| compound | symmetry | system | functional | remark | volume [Å³/atom] | expt. |
|---|---|---|---|---|---|---|
| In$_{3}$Al$_{4}$As$_{7}$ | R3m | - | r2SCAN+rVV10+SOC | - | 25 | - |
| CsAgMgTe2 | I-4m2 | -1.5% uniaxial strain along [100] | PBEsol+D3 | - | 31 | - |
| Fe5Ge | P-3m1 | - | DFT (LDA) | - | 11 | - |
| La$_{2}$Zr$_{2}$O$_{5}$Te$_{2}$ | I4/mmm | at p = 3 GPa | DFT-HSE06 | - | 20 | - |
| Na3Ag3Sb2 | R-3m | - | DFT-r2SCAN | - | 26 | - |
| ZnSi3 | P-6m2 | - | BEEF-vdW | - | 15 | - |
| PbZn$_{3}$Te$_{4}$ | R3m | - | MACE-MPA-0+D3(BJ) (machine-learned potential) | - | 32 | - |
| Cd$_{3}$Mg$_{2}$Se$_{2}$Te$_{3}$ | R3m | - | MACE-MPA-0+D3(BJ) (machine-learned potential) | - | 32 | - |
| Ta$_{4}$FeCo | I422 | - | DFT-HSE06 | - | 15 | - |
| NbRh$_{2}$ | Fd-3m | - | DFT-PBEsol | - | 15 | - |
| YCuP$_{2}$ | I-4m2 | - | SOGGA11 | - | 19 | YCuP2 (Cmme): volume = 17.13 Å³/atom (diffraction) |
| Ba$_{2}$GaTe$_{4}$ | P2$_{1}$/m | - | DFT-HSE06 | - | 37 | - |
| aluminum phosphate | P2$_{1}$ | - | HISS | - | 16 | AlPO4 (P3121): volume = 12.86 Å³/atom (diffraction) |
| tungsten diboride | R-3m | - | BEEF-vdW | - | 9 | WB2 (P6/mmm): volume = 8.03 Å³/atom (diffraction) |
| Mn$_{3}$Ni | Pm-3m | - | LAK | doubtful: a missing or small moment may come from starting with too little spin, or none | 11 | - |
| HfCdZn$_{4}$ | P4/mmm | - | N12 | - | 16 | - |